Computed values

Calculations on hydrogen on the oxygen site (site 3 of 7) in monoclinic Al2Ti2GeO9 [C2/m] (1 in 18) with DFT-r2SCAN (remark: doubtful) yield a computed widest gap near the Fermi level of 2.073 eV and a computed gap between filled and empty levels of 0.000 eV.
With vdW-DF2, we obtain for monoclinic BaRuO4F [C2/m] a computed widest gap near the Fermi level of 1.781 eV and a computed gap between filled and empty levels of 0.000 eV.
Calculations on arsenic on the phosphorus site (site 2 of 2) in tetragonal RbNaMg2P2 [P4mm] (12.5% As) with DFT-PBEsol yield a computed widest gap near the Fermi level of 1.155 eV and a computed gap between filled and empty levels of 1.155 eV.
With DD-r2SCANH, we obtain for a neutral Te vacancy (next to 1 Mg and 3 Zn) in MgZn3S2Te2 [Pm] (32-atom cell) a computed widest gap near the Fermi level of 2.629 eV and a computed gap between filled and empty levels of 2.629 eV.
Calculations on Li3NbO4 [P2/c] with DFT-r2SCAN yield a computed widest gap near the Fermi level of 4.401 eV and a computed gap between filled and empty levels of 4.401 eV.
Calculations on trigonal Ga6PAs5 [P31m] with sX-LDA yield a computed widest gap near the Fermi level of 1.249 eV and a computed gap between filled and empty levels of 1.249 eV.
With DFT-HSE06, we obtain for orthorhombic Sn5PbSiO8 [Imm2] (far pair) a computed widest gap near the Fermi level of 2.192 eV and a computed gap between filled and empty levels of 2.192 eV.
Measurements on undoped Ag2SnTe3 (phase not stated) find a band gap of 0.08 eV (thermal gap, transport). Calculations on Bi substituting for Te (site 1 of 3) in Ag2SnTe3 [Fdd2] (1 in 12) with DFT-HSE06 yield a computed widest gap near the Fermi level of 0.223 eV and a computed gap between filled and empty levels of 0.000 eV.
Calculations on a neutral boron self-interstitial in monoclinic Ga3Al4BN8 [Cm] (48-atom cell) with DSH (remark: doubtful) yield a computed widest gap near the Fermi level of 1.976 eV.
With DFT-r2SCAN, we obtain for Ge substituting for As in BaTiAs2O8 [P-3] (1 in 6) (remark: doubtful: the cell's symmetry or starting geometry may have kept it from a lower structure) a computed widest gap near the Fermi level of 3.181 eV and a computed gap between filled and empty levels of 0.000 eV.
With DFT-r2SCAN, we obtain for iron on the manganese site in orthorhombic cesium permanganate [Pnma] (1 in 4) (remark: doubtful) a computed widest gap near the Fermi level of 0.947 eV.
With DD-r2SCANH, we obtain for Mn substituting for Ni in Ca2NiWO6 [P21/c] (1 in 4) a computed widest gap near the Fermi level of 2.694 eV, a computed gap between filled and empty levels of 2.694 eV, a net spin moment of the cell of 11 μB and a largest spin moment on one atom of 4.362 μB.
In experiments on undoped ZnSiAs2 (chalcopyrite, I-42d), the band gap is 1.7 eV (300 K, direct). With DFT-HSE06, we obtain for Te substituting for Si in chalcopyrite ZnSiAs2 [I-42d] (1 in 10) a computed widest gap near the Fermi level of 0.763 eV and a computed gap between filled and empty levels of 0.763 eV.
With DFT-PBEsol, we obtain for Ga substituting for Sn in BeSnPAs [I212121] (1 in 8) a computed widest gap near the Fermi level of 0.574 eV and a computed gap between filled and empty levels of 0.000 eV.
Calculations on a neutral aluminum vacancy (site 2 of 2) in triclinic In5Al2As7 [P1] (28-atom cell) with DFT-HSE06 yield a computed widest gap near the Fermi level of 0.695 eV and a computed gap between filled and empty levels of 0.000 eV.
In the lab, undoped Sr2SnO4 (Cmce) shows an optical gap of 4.6 eV (roughly, at an unstated temperature, by optical absorption). With DFT (LDA), we obtain for zinc on the tin site in tetragonal strontium orthostannate (Sr2SnO4) [P42/ncm] (1 in 4) (remark: doubtful: the moment doesn't fit the electron count, so bands are partly filled on this k-mesh) a computed widest gap near the Fermi level of 2.584 eV and a computed gap between filled and empty levels of 0.000 eV.
Calculations on monoclinic SrPbCdO2Cl2 [Cm] with HISS yield a computed widest gap near the Fermi level of 4.437 eV and a computed gap between filled and empty levels of 4.437 eV.
Calculations on tetragonal Cs2ZnSnTe4 [I-42m] with DD-PBE0 yield a computed widest gap near the Fermi level of 1.877 eV and a computed gap between filled and empty levels of 1.877 eV.
With LAK, we obtain for orthorhombic Ca3TaN3 [Cmcm] a computed widest gap near the Fermi level of 0.857 eV and a computed gap between filled and empty levels of 0.857 eV.
With DFT-r2SCAN, we obtain for a neutral copper interstitial defect in monoclinic Ag2AuGaF6 [C2/m] (30-atom cell) a computed widest gap near the Fermi level of 0.370 eV and a computed gap between filled and empty levels of 0.370 eV.
With DFT (LDA), we obtain for a neutral phosphorus vacancy (site 6 of 6) in monoclinic Ga7P6As [Cm] (28-atom cell) a computed widest gap near the Fermi level of 0.370 eV and a computed gap between filled and empty levels of 0.000 eV.
Measurements on undoped MnBiVO5 (P-1) find a band gap of 1.8 eV (powder, diffuse reflectance). Calculations on Ti substituting for V in MnBiVO5 [P1] (1 in 4) with DD-PBE0 yield a computed widest gap near the Fermi level of 2.508 eV, a computed gap between filled and empty levels of 2.508 eV, a net spin moment of the cell of 1 μB and a largest spin moment on one atom of 4.342 μB.
Calculations on thallium on the indium site in rhombohedral Sr3InCrO6 [R-3c] (1 in 4) with DFT-HSE06 (remark: not the ground state) yield a computed widest gap near the Fermi level of 2.894 eV, a computed gap between filled and empty levels of 2.894 eV, a net spin moment of the cell of 12 μB and a largest spin moment on one atom of 2.600 μB.
Calculations on selenium on the bromine site in tetragonal Rb2PdI2Br4 [I4/mmm] (1 in 16) with DFT-HSE06 yield a computed widest gap near the Fermi level of 0.361 eV and a computed gap between filled and empty levels of 0.000 eV.
With r2SCAN0, we obtain for monoclinic Y3Ag4InS8 [C2/m] a computed widest gap near the Fermi level of 2.973 eV and a computed gap between filled and empty levels of 2.973 eV.
With OFR2, we obtain for a neutral S-on-Te antisite (next to 2 Be) in Be2Hg2STe3 [Pmm2] (32-atom cell) a computed widest gap near the Fermi level of 0.328 eV and a computed gap between filled and empty levels of 0.328 eV.
In experiments on undoped Ga0.25Al0.75As (alloy, F-43m), the band gap is 2.0 eV (300 K, indirect, Schottky barrier photoresponse). Calculations on tin on the gallium site (site 2 of 2) in trigonal GaAl3As4 [P3m1] (12.5% Sn) with DFT-HSE06 yield a computed widest gap near the Fermi level of 1.237 eV and a computed gap between filled and empty levels of 0.000 eV.
Measurements on undoped ZrS3 (ZrSe3 type, P21/m) find an optical gap of 2.08 eV (single crystal, indirect exciton gap, E perpendicular to b, optical absorption). With DFT-PBEsol, we obtain for aluminum on the zirconium site in monoclinic zirconium trisulfide (ZrS3) [P21/m] (1 in 8) a computed widest gap near the Fermi level of 0.588 eV and a computed gap between filled and empty levels of 0.071 eV.
Calculations on a neutral tellurium vacancy (next to 4 Zn) in trigonal MgZn2Se2Te [P3m1] (48-atom cell) with DD-r2SCANH yield a computed widest gap near the Fermi level of 1.709 eV and a computed gap between filled and empty levels of 1.709 eV.
Calculations on vanadium on the cadmium site (site 3 of 3) in monoclinic MgCd3Te4 [Pm] (1 in 12) with HSE12s yield a computed widest gap near the Fermi level of 1.738 eV, a computed gap between filled and empty levels of 1.738 eV, a net spin moment of the cell of 3 μB and a largest spin moment on one atom of 2.664 μB.
Calculations on Se substituting for O in ScCuOS [R-3m] (1 in 8) with M06 yield a computed widest gap near the Fermi level of 2.720 eV and a computed gap between filled and empty levels of 2.720 eV.
Calculations on orthorhombic Mo2VReTe8 [Imm2] with DFT-r2SCAN yield a computed widest gap near the Fermi level of 0.550 eV and a computed gap between filled and empty levels of 0.550 eV.